Calculated properties

Crystal, Symmetry, System, Method, Remark, Result, experimental value
(110)-oriented Ni2Ge3O8 surface, "C2/m, monoclinic", 14.6 Å thick, HSE03, -, maximum site-projected spin moment 1.741 μ_B, -
Ir4Co5, "I4/mmm, tetragonal", -, PBEsol+DMFT, -, theoretical E_gap 0.0 eV, -
W4AlSe8, F-43m, "Cl substituting for Se (4-fold site), 1 in 16", mBEEF, "doubtful: the cells may differ in a second way, such as a distortion that only some of them made, so their differences needn't come from the stated change", average DOS within approximately ±0.4 eV of the Fermi level 0.420 states/eV per atom, -
YCo2Si2, "I4/mmm, tetragonal", "substitutional Ge impurity at the Si site, Ge doping level: 25%", r²SCAN, -, average DOS within approximately ±0.4 eV of the Fermi level 0.555 states/eV per atom, -
Ga2Te5, "I4/m, tetragonal", "substitutional Si impurity at the Te site (4-fold site), 1/20 substitution", HSE, -, theoretical maximum bandgap in the neighbourhood of the Fermi energy 1.422 eV; theoretical electronic gap between occupied and empty levels 1.422 eV, "Ga2Te5 (I4/m): smallest direct gap 1.36 eV (film, optical absorption corrected for scattering)"
Mg2TeCl2, "C2/m, monoclinic", -, MACE-MPA-0+D3(BJ) (machine-learned potential), -, polycrystalline shear modulus in the Voigt-Reuss-Hill approximation 17.43 GPa; VRH-averaged elastic modulus E 42.63 GPa; elastic constant C11 58.56 GPa; elastic constant C12 16.34 GPa; elastic constant C13 12.81 GPa; elastic constant C33 36.40 GPa, -
YRu2CP, C2/c, "Sr substituting for Y, 1 in 6", r²SCAN, -, lattice constant a 3.808 angstrom; unit cell dimension b 10.95 angstrom; lattice parameter c 7.051 angstrom; average nearest-neighbor distance at the 4-coordinate dopant site 2.714 angstrom; lattice volume change on a per-atom basis 0.987 %, -
Y4ScCu5, P4/mmm, "(101) surface, 13.3 Å film", HSE, -, theoretical E_gap 0.0 eV, -